tetragonal CFN in I4mm, no. 107 was studied in HSE06+D3(BJ), where its calculated smallest direct gap equals 7.912 eV. Within SCAN+rVV10, tetragonal Ba4PbO5 in I4/m, no. 87 is found to have a formation energy of -2.54 eV/atom. orthorhombic Co2Ni3 in Immm, no. 71 was studied in DFT-r2SCAN, where its density of states within about 0.2 eV of the Fermi level equals 0.784 states/eV per atom, its spin polarisation near the Fermi level equals -65.88 % and its largest spin moment on one atom equals 1.936 μB. In5AlAs4Sb2 in Pmm2 was studied in PET-OMat-S (machine-learned potential), where its bulk modulus equals 46 GPa. Within DFT-PBEsol, rhombohedral Sc2InN in R-3m, no. 166 ([0001] axis strained uniaxially by +2%) is found to have a calculated band gap of 0.00 eV. Within DFT-r2SCAN, monoclinic Ag8Al3Ga3 in Pm, no. 6 (Pm-ordered, unlike-pair fraction 58%) is found to have a volume of 16.8 Å³/atom. Within PET-OMat-S (machine-learned potential), orthorhombic HfMoWN3 in Imm2, no. 44 (under an applied pressure of 5 GPa) is found to have a volume of 11.1 Å³/atom. tetragonal TiCu4Al3 in P4/mmm, no. 123 was studied in DFT-r2SCAN, where its volume equals 13.2 Å³/atom. triclinic C6H4BrPO2 in P1, no. 1 (under an applied pressure of 2 GPa) was studied in rVV10, where its hole mass (harmonic mean over directions) equals 1.835 m_e. Within DFT (LDA), tetragonal MoCo2Pt in I4/mmm, no. 139 (under an applied pressure of 2.5 GPa) is found to have a net magnetic moment of 0.00 μB/atom. Within DFT-PBEsol, monoclinic Si2CO6 in C2, no. 5 (+1.5% (001) biaxial strain, out-of-plane dimension fixed) is found to have a static dielectric constant of 5.6. orthorhombic PbSnSe2 in Amm2, no. 38 was studied in rev-vdW-DF2, where its calculated band gap equals 0.43 eV. monoclinic In6S7 (hexaindium heptasulfide) in P21/m, no. 11 was studied in DFT-HSE06, where its calculated band gap equals 0.83 eV. In experiments on it, the band gap is 0.64 eV (single crystal, electrical conductivity and Hall coefficient against temperature). Sc6In2N in Fm-3m (+1.5% biaxial strain in the (111) plane) was studied in DFT-r2SCAN, where its lattice constant a equals 9.087 Å, its density equals 4.546 g/cm³, its mean distance to the nearest neighbour equals 2.430 Å, its shortest distance from Sc to its first shell of neighbours equals 2.212 Å, its longest distance from Sc to its first shell of neighbours equals 2.212 Å and its strain normal to the (111) plane equals -0.621 %. L21 MnCo2Al ((001) in-plane biaxial strain of +0.75%) was studied in DFT (LDA), where its density of states within about 0.2 eV of the Fermi level equals 0.547 states/eV per atom, its mean Fermi velocity equals 1.478 10⁵ m/s, its spin polarisation near the Fermi level equals 87.08 %, its largest spin moment on one atom equals 2.474 μB, its magnetocrystalline anisotropy (positive for an easy axis) equals -0.018 meV/atom and its magnetocrystalline anisotropy per volume (positive for an easy axis) equals -0.253 MJ/m³. PoCl2 in P4/mmm (started as P4/mmm) was studied in HISS, where its volume equals 27.2 Å³/atom. In the lab, PoCl2 (Pmmm) shows a volume of 23.77 Å³/atom (diffraction). cubic Rb3CoH6 in Fm-3m, no. 225 ((111) in-plane biaxial strain of +1.2%) was studied in SevenNet-l3i5 (machine-learned potential), where its energy relative to the unstrained cell equals 0.695 meV/atom and its mean in-plane stress, positive in tension equals 0.556 GPa. rhombohedral Sc2FeCo3 in R-3m, no. 166 ((0001) in-plane biaxial strain of +1.6%) was studied in PBEsol+DMFT, where its largest lasting moment of a d shell in the paramagnet equals 1.373 μB, its largest instantaneous moment of a d shell equals 2.133 μB and its mass enhancement of the quasiparticles equals 2.356. Within DFT-HSE06, hexagonal IrAl3 in P63/mmc, no. 194 is found to have a calculated band gap of 0.00 eV. Within DFT-PBEsol, GaAl7P2As6 in Pm (+2% biaxial strain in the (100) plane) is found to have a hole mass (harmonic mean over directions) of 0.238 m_e, an energy relative to the unstrained cell of 7.095 meV/atom and a mean in-plane stress, positive in tension of 2.532 GPa. triclinic C6H8Br4Hg2N2 in P-1, no. 2 was studied in rVV10, where its shear modulus (Hill average) equals 4.87 GPa, its Young's modulus (Hill average) equals 13.05 GPa and its Poisson's ratio (Hill average) equals 0.341. Sc2Ti2BiSb in I4mm was studied in DFT-PBEsol, where its lowest optical phonon at the zone centre (negative if imaginary) equals 81.82 cm⁻¹. Cd2LuPt in Cmcm was studied in DFT-r2SCAN, where its density of states within about 0.2 eV of the Fermi level equals 0.412 states/eV per atom. Within vdW-DF2, Co2RuNiCu3 in Amm2 is found to have a net magnetic moment of 0.17 μB/atom. In3B3N4P2 in Amm2 (at 15 GPa) was studied in vdW-DF-cx, where its calculated band gap equals 0.00 eV. rhombohedral RbInBiH in R3m, no. 160 was studied in DFT-r2SCAN, where its elastic constant C33 equals 31.38 GPa, its elastic constant C44 equals 9.13 GPa, its Poisson's ratio (Hill average) equals 0.258, its longitudinal speed of sound in a polycrystal equals 2.641 km/s, its transverse speed of sound in a polycrystal equals 1.508 km/s and its elastic Debye temperature equals 156.5 K. Within PET-MAD-S 1.6 (machine-learned potential), monoclinic Li2HgSiSe3Te in Cm, no. 8 is found to have a bulk modulus of 34 GPa. Within DFT-r2SCAN, a sheet of CdSn5O6 (-0.8% biaxial strain in its plane) is found to have an energy relative to the unstrained cell of 1.236 meV/atom and a mean in-plane stress, positive in tension of -0.505 N/m. tetragonal Sb4AlP5 in I-4m2, no. 119 was studied in PET-OMat-S (machine-learned potential), where its volume equals 26.9 Å³/atom. Within r²SCAN+D3(BJ), monoclinic VHfSe3Te in Pm, no. 6 is found to have a density of 6.805 g/cm³, a mean distance to the nearest neighbour of 2.588 Å, a lattice constant a of 6.336 Å, a lattice constant b of 3.598 Å, a lattice constant c of 6.359 Å and a β of the conventional cell of 90.50 °. orthorhombic IrNi2Cu2 in Imm2, no. 44 was studied in MACE-MPA-0 (machine-learned potential), where its lowest optical phonon at the zone centre (negative if imaginary) equals 84.07 cm⁻¹. Within HSE06+D3(BJ), triclinic C3H3N3S3 in P-1, no. 2 (under an applied pressure of 2 GPa) is found to have a volume of 12.0 Å³/atom. Experimentally, C3H3N3S3 (P-1) at ambient pressure has a volume of 13.54 Å³/atom (173 K, diffraction).